First-principles data

Within HSE12s, Ni2AuGa in P4/mmm, tetragonal (+2.4% (001) biaxial strain, out-of-plane dimension fixed) (remark: without LO-TO splitting) is found to have a highest-frequency Γ mode without LO–TO splitting of 216 cm^-1.
Within DFT-r2SCAN, ScSe in P63/mmc is found to have a mean atomic volume of 20.6 A^3/atom. In the lab, ScSe (Fm-3m) shows a volume of 20.09 Å³/atom (diffraction).
Ag2In2SeS3 in C2, monoclinic (under biaxial strain of +0.5% in the (001) plane) was studied in DFT-PBEsol, where its mean atomic volume equals 24.7 A^3/atom.
Within DFT-r2SCAN, WN in P6_3mc, hexagonal is found to have an intrinsic resistivity at 300 K of 59.1 μΩ-cm.
Within PET-OMat-S (machine-learned potential), ZnScSe2 in P4/mmm (remark: without LO-TO splitting) is found to have a highest-frequency Γ mode without LO–TO splitting of 242 cm^-1.
Within OFR2, Rh3Ru in Pm-3m, cubic is found to have a formation enthalpy of 0.04 eV atom⁻¹.
Within PET-OMat-S (machine-learned potential), TiIr5 in Cmmm, orthorhombic (remark: without LO-TO splitting) is found to have a highest-frequency Γ mode without LO–TO splitting of 241 cm^-1.
SnGe3S4 in Pm, monoclinic was studied in r²SCAN+rVV10 (remark: without LO-TO splitting), where its highest-frequency Γ mode without LO–TO splitting equals 328 cm^-1.
Zr3S4Se2 in C2/m, monoclinic was studied in rVV10, where its formation enthalpy equals -1.57 eV atom⁻¹.
Pb3CdSnS5 in R3m (-1% uniaxial strain along [0001]) was studied in DFT-r2SCAN, where its mean atomic volume equals 24.8 A^3/atom.
Within DFT-r2SCAN, MoSi2-type Au2Al (-0.8% strain applied along the [110] axis) (remark: without LO-TO splitting) is found to have a highest-frequency Γ mode without LO–TO splitting of 203 cm^-1.
Ti3Ge in Cmcm, orthorhombic was studied in DFT-r2SCAN, where its mean atomic volume equals 16.0 A^3/atom.